GAM predicts that Ba1 Br6 Cd1 Sr1 (Imm2, No. 44) has a one-third of the trace of the high-frequency dielectric tensor of 3.762 and a direction-averaged n(0) of 1.940. r²SCANh gives O4 Si1 Ti1 (F4̄3m, No. 216) a theoretical minimum direct energy gap of 5.840 eV. DFT (r2SCAN) gives As1 Ga1 (P6₃/mmc, No. 194) (remark: without LO-TO splitting) a highest optical phonon frequency at Γ of 174 cm⁻¹. Experiment gives As1 Ga1 (F-43m) a highest zone-centre phonon of 268.2 cm⁻¹ (far-infrared ellipsometry). DFT (PBEsol) predicts that NaAg3Br3I (P4/mmm) has a harmonic mean of the directional hole effective masses of 0.399 m₀, a polycrystalline shear modulus in the Voigt-Reuss-Hill approximation of 11.65 GPa, a polycrystalline Young's modulus (Hill) of 31.93 GPa, a highest phonon frequency at q = 0 for the cell used in the calculation of 206.3 cm⁻¹, a Hill-averaged Poisson ratio of 0.371 and a longitudinal acoustic velocity (polycrystalline average) of 3.069 km/s. DFT-LDA gives NbRuGe (P-6m2) an electronic density of states near the Fermi level (within about 0.2 eV) of 0.489 states/eV per atom and an average Fermi velocity of 5.778 10⁵ m/s. DFT (PBEsol) predicts that BaIn2 (P6/mmm) has a lowest Γ-point phonon frequency excluding acoustic modes (imaginary reported as negative) of 16.63 cm⁻¹. HSE12s gives Bi1 F4 K1 (I4₁/amd, No. 141) a bulk modulus B of 67 GPa. DFT-LDA predicts that Ca1 Se2 (C2/m, No. 12) has a theoretical band-gap energy of 0.00 eV. MACE-MPA-0 (machine-learned potential) predicts that Al1 As2 Ga2 Sb5 (R3m, No. 160) has a c44 of 14.00 GPa, a Hill-averaged Poisson ratio of 0.393, a longitudinal acoustic velocity (polycrystalline average) of 3.115 km/s, a transverse sound velocity vt of the polycrystalline aggregate of 1.308 km/s and a θD from elastic constants of 141.2 K. SevenNet-l3i5 (machine-learned potential) gives Ac1 Li1 Pb2 Se4 (I4/mmm, No. 139) a lowest Γ-point phonon frequency excluding acoustic modes (imaginary reported as negative) of -81.65 cm⁻¹. DFT (PBEsol) gives As1 Ga2 N1 (P3m1, No. 156) (+1% biaxial strain parallel to (112̄0)) (remark: without LO-TO splitting) a highest optical phonon frequency at Γ of 595 cm⁻¹. DFT (PBEsol) predicts that Ca1 Sn1 Sr2 Te4 (P2/m, No. 10) has a θD from elastic constants of 213.8 K. hybrid DFT (HSE06) predicts that Ag1 Au1 Br6 (R3̄, No. 148) has a theoretical minimum direct energy gap of 1.065 eV. hybrid DFT (HSE06) predicts that Li1 O1 (P6̄m2, No. 187) has a theoretical minimum direct energy gap of 4.547 eV. Measurements on Li1 O1 (P63/mmc) find an optical gap of 3.0 eV (powder, 295 K, UV/Vis diffuse reflectance). DFT (PBEsol) predicts that Ir1 Ru1 Y1 (Imma, No. 74) (-3% biaxial strain parallel to (001)) has a mean atomic volume of 17.0 A^3/atom. rVV10 predicts that Te4Bi3AsSe2 (Cm) (remark: without LO-TO splitting) has a highest optical phonon frequency at Γ of 166 cm⁻¹.